- YSc3Zn2 (space group #26): r²SCAN modulus of elasticity in shear 37.8 GPa, Young's modulus (Y) 95.0 GPa, Poisson ratio 0.26, mass per unit volume 4.47 g/cm3, bulk modulus B 64.7 GPa, universal anisotropy factor A_U 0.58
- MgPo (space group #216): r²SCAN+rVV10 modulus of elasticity in shear 11.1 GPa, Young's modulus (Y) 30.0 GPa, Poisson ratio 0.35, mass per unit volume 5.33 g/cm3, bulk modulus B 33.4 GPa, universal anisotropy factor A_U 1.0 [experiment: MgPo (NiAs type, P63/mmc): density = 6.7 g/cm³ (calculated from lattice parameters)]
- DyHg3 (space group #194): r²SCAN modulus of elasticity in shear 19.1 GPa, Young's modulus (Y) 52.7 GPa, Poisson ratio 0.38, mass per unit volume 13.7 g/cm3, bulk modulus B 71.2 GPa, universal anisotropy factor A_U 0.48
- BeSnSb2 (space group #122): r²SCAN+rVV10 modulus of elasticity in shear 34.7 GPa, Young's modulus (Y) 85.6 GPa, Poisson ratio 0.23, mass per unit volume 5.54 g/cm3, bulk modulus B 53.8 GPa, universal anisotropy factor A_U 0.37
- Ba3Rh4Zn4 (space group #217): r²SCAN modulus of elasticity in shear 31.8 GPa, Young's modulus (Y) 83.1 GPa, Poisson ratio 0.31, mass per unit volume 7.36 g/cm3, bulk modulus B 72.0 GPa, universal anisotropy factor A_U 0.17
- InP: r²SCAN+rVV10 modulus of elasticity in shear 33.9 GPa, Young's modulus (Y) 87.7 GPa, Poisson ratio 0.29, mass per unit volume 4.75 g/cm3, bulk modulus B 70.7 GPa, universal anisotropy factor A_U 0.70 [experiment: shear modulus = 34 GPa, Young's modulus = 89 GPa, Poisson's ratio = 0.369 (zincblende, 300 K, stress and strain within {111} plane; derived from measured elastic constants, ultrasonic wave velocity), density = 4.787 g/cm³ (300 K), bulk modulus = 71.1 GPa (zincblende, 300 K, derived from measured elastic constants, ultrasonic wave velocity)]
- TiSb2 (space group #140): r²SCAN modulus of elasticity in shear 55.3 GPa, Young's modulus (Y) 139 GPa, Poisson ratio 0.26, mass per unit volume 7.44 g/cm3, bulk modulus B 93.7 GPa, universal anisotropy factor A_U 0.34 [experiment: bulk modulus = 91 GPa (CuAl2-type, resonant ultrasound spectroscopy)]
- Na5InS4 (space group #11): r²SCAN modulus of elasticity in shear 11.6 GPa, Young's modulus (Y) 30.5 GPa, Poisson ratio 0.31, mass per unit volume 2.56 g/cm3, bulk modulus B 25.5 GPa, universal anisotropy factor A_U 2.4
- YTaN2 (space group #62): r²SCAN modulus of elasticity in shear 155 GPa, Young's modulus (Y) 380 GPa, Poisson ratio 0.23, mass per unit volume 9.86 g/cm3, bulk modulus B 229 GPa, universal anisotropy factor A_U 0.05
- Na3Fe(PO4)2 (space group C2/c): r²SCAN+U modulus of elasticity in shear 46.1 GPa, Young's modulus (Y) 117 GPa, Poisson ratio 0.27, mass per unit volume 3.31 g/cm3, bulk modulus B 82.2 GPa, universal anisotropy factor A_U 0.48
- Sr8Mn2FeN8 (space group C2/m): r²SCAN modulus of elasticity in shear 35.7 GPa, Young's modulus (Y) 90.7 GPa, Poisson ratio 0.27, mass per unit volume 4.52 g/cm3, bulk modulus B 64.5 GPa, universal anisotropy factor A_U 0.26
- TlClO3 (space group #160): r²SCAN modulus of elasticity in shear 10.6 GPa, Young's modulus (Y) 27.6 GPa, Poisson ratio 0.30, mass per unit volume 5.59 g/cm3, bulk modulus B 22.0 GPa, universal anisotropy factor A_U 0.73 [experiment: density = 5.5 g/cm³ (trigonal)]
- Ni2RuInB (space group #123): r²SCAN modulus of elasticity in shear 94.2 GPa, Young's modulus (Y) 244 GPa, Poisson ratio 0.30, mass per unit volume 9.23 g/cm3, bulk modulus B 201 GPa, universal anisotropy factor A_U 0.56
- TaPd2Pt8 (space group #12): r²SCAN modulus of elasticity in shear 80.6 GPa, Young's modulus (Y) 218 GPa, Poisson ratio 0.35, mass per unit volume 19.2 g/cm3, bulk modulus B 250 GPa, universal anisotropy factor A_U 0.57
- AgUCl6 (space group C2/m): r²SCAN+rVV10 modulus of elasticity in shear 8.4 GPa, Young's modulus (Y) 21.8 GPa, Poisson ratio 0.30, mass per unit volume 4.30 g/cm3, bulk modulus B 16.8 GPa, universal anisotropy factor A_U 1.1
- ErRhGa (space group #62): r²SCAN modulus of elasticity in shear 32.3 GPa, Young's modulus (Y) 89.2 GPa, Poisson ratio 0.38, mass per unit volume 10.3 g/cm3, bulk modulus B 123 GPa, universal anisotropy factor A_U 1.4
- In3GaN4 (space group #8): r²SCAN modulus of elasticity in shear 65.1 GPa, Young's modulus (Y) 171 GPa, Poisson ratio 0.31, mass per unit volume 6.74 g/cm3, bulk modulus B 150 GPa, universal anisotropy factor A_U 0.10
- Ir2CuAl4 (space group R-3m): r²SCAN modulus of elasticity in shear 78.4 GPa, Young's modulus (Y) 205 GPa, Poisson ratio 0.30, mass per unit volume 9.03 g/cm3, bulk modulus B 173 GPa, universal anisotropy factor A_U 0.16
- Sc2Ir5B4 (space group #69): r²SCAN modulus of elasticity in shear 117 GPa, Young's modulus (Y) 301 GPa, Poisson ratio 0.29, mass per unit volume 12.6 g/cm3, bulk modulus B 235 GPa, universal anisotropy factor A_U 0.37
- CuB2S4O16 (space group #2): r²SCAN modulus of elasticity in shear 20.0 GPa, Young's modulus (Y) 49.3 GPa, Poisson ratio 0.23, mass per unit volume 2.84 g/cm3, bulk modulus B 25.4 GPa, universal anisotropy factor A_U 3.4
- BiCrSbO6 (space group #102): r²SCAN+U modulus of elasticity in shear 84.3 GPa, Young's modulus (Y) 219 GPa, Poisson ratio 0.30, mass per unit volume 7.23 g/cm3, bulk modulus B 180 GPa, universal anisotropy factor A_U 1.6
- YFe6Ge6 (space group #63): r²SCAN modulus of elasticity in shear 81.6 GPa, Young's modulus (Y) 202 GPa, Poisson ratio 0.24, mass per unit volume 7.70 g/cm3, bulk modulus B 128 GPa, universal anisotropy factor A_U 0.28
- Y3GaSi (space group #65): r²SCAN modulus of elasticity in shear 47.0 GPa, Young's modulus (Y) 116 GPa, Poisson ratio 0.23, mass per unit volume 4.92 g/cm3, bulk modulus B 71.5 GPa, universal anisotropy factor A_U 0.41
- YMg2Sn2 (space group P4/mmm): r²SCAN modulus of elasticity in shear 17.4 GPa, Young's modulus (Y) 47.2 GPa, Poisson ratio 0.36, mass per unit volume 4.93 g/cm3, bulk modulus B 56.0 GPa, universal anisotropy factor A_U 3.2
- LaMgCu (space group #12): r²SCAN modulus of elasticity in shear 19.8 GPa, Young's modulus (Y) 52.0 GPa, Poisson ratio 0.31, mass per unit volume 5.10 g/cm3, bulk modulus B 45.1 GPa, universal anisotropy factor A_U 1.3
- TbMn2O5 (space group #55): r²SCAN+U modulus of elasticity in shear 90.9 GPa, Young's modulus (Y) 233 GPa, Poisson ratio 0.28, mass per unit volume 6.57 g/cm3, bulk modulus B 172 GPa, universal anisotropy factor A_U 0.35 [experiment: density = 6.52 g/cm³ (X-ray)]
- C14H11GdN2O11 (space group #2): r²SCAN+rVV10 modulus of elasticity in shear 16.4 GPa, Young's modulus (Y) 42.0 GPa, Poisson ratio 0.28, mass per unit volume 2.39 g/cm3, bulk modulus B 24.5 GPa, universal anisotropy factor A_U 2.9
- MnTiSe3 (space group #11): r²SCAN+rVV10 modulus of elasticity in shear 21.3 GPa, Young's modulus (Y) 53.9 GPa, Poisson ratio 0.26, mass per unit volume 5.18 g/cm3, bulk modulus B 35.0 GPa, universal anisotropy factor A_U 1.3
- NiCu6Ga (space group I4/mmm): r²SCAN modulus of elasticity in shear 52.3 GPa, Young's modulus (Y) 142 GPa, Poisson ratio 0.36, mass per unit volume 9.13 g/cm3, bulk modulus B 165 GPa, universal anisotropy factor A_U 2.6
- Sr3Cu4Si2 (space group #12): r²SCAN modulus of elasticity in shear 27.7 GPa, Young's modulus (Y) 71.2 GPa, Poisson ratio 0.28, mass per unit volume 5.02 g/cm3, bulk modulus B 53.5 GPa, universal anisotropy factor A_U 1.1
- Hf4CoP (space group #124): r²SCAN modulus of elasticity in shear 56.1 GPa, Young's modulus (Y) 149 GPa, Poisson ratio 0.33, mass per unit volume 12.5 g/cm3, bulk modulus B 144 GPa, universal anisotropy factor A_U 0.30
- CuGe2SiAs4 (space group #42): r²SCAN modulus of elasticity in shear 21.4 GPa, Young's modulus (Y) 57.4 GPa, Poisson ratio 0.34, mass per unit volume 5.05 g/cm3, bulk modulus B 54.1 GPa, universal anisotropy factor A_U 4.4